Calculated properties

Formula  Symmetry  Case  experimental value  Method  Shear modulus G [GPa]  Elastic modulus (E) [GPa]
CuAsCl  P-3m1  -  -  r2SCAN+rVV10  17.2  44.9
Cu3Ir2Os3  R3m  -  -  r2SCAN  142  364
BBe3Cr2  P63/mmc  ISPIN = 1  -  r2SCAN  210  484
NiPaSi  P-3m1  -  -  r2SCAN  62  163
AlCo2Pr2  Immm  -  -  PBE  19  54
SnTh3  Pm-3m  -  -  r2SCAN  35  89
BaPdS2  Cmcm  -  -  r2SCAN+rVV10  22  58
SrZnSn  P63/mmc  -  -  r2SCAN  34  81
Cs3PdAuO4  P1  -  -  r2SCAN+rVV10  10  28
BeKSi  P-6m2  -  -  r2SCAN  14  37
BaV(PO4)2  C2/m  -  -  r2SCAN+rVV10  48  118
cubic boron monophosphide  -  -  shear modulus = 157 GPa (polycrystal, derived from nanoindentation modulus and X-ray bulk modulus), Young's modulus = 324 GPa  PBE  162  364
SiPN3  P21  -  -  r2SCAN  117  277
Bi2BrO4Y  P4/mmm  -  -  PBE  34  88
CCr2MnN2  P3m1  -  -  PBE  225  558
OsPZr  Pnma  -  -  PBE  115  296
AgBr3Pb  R-3  -  -  r2SCAN+rVV10  6  16
Co5FeP4Sc  Amm2  -  -  r2SCAN  115.5  294
CsF6NaTh  P-3  -  -  r2SCAN  15.7  42
Cu2NaO4Y  P4/mmm  -  -  r2SCAN+rVV10  59.1  152
CLu3Tl  Pm-3m  -  -  r2SCAN  82  191
AgBiNa2  Cmme  -  -  r2SCAN+rVV10  12  32
B6Zr  Pm-3m  -  -  r2SCAN  75  196
BeGe2Li4Zn  R3m  -  -  r2SCAN  51.8  120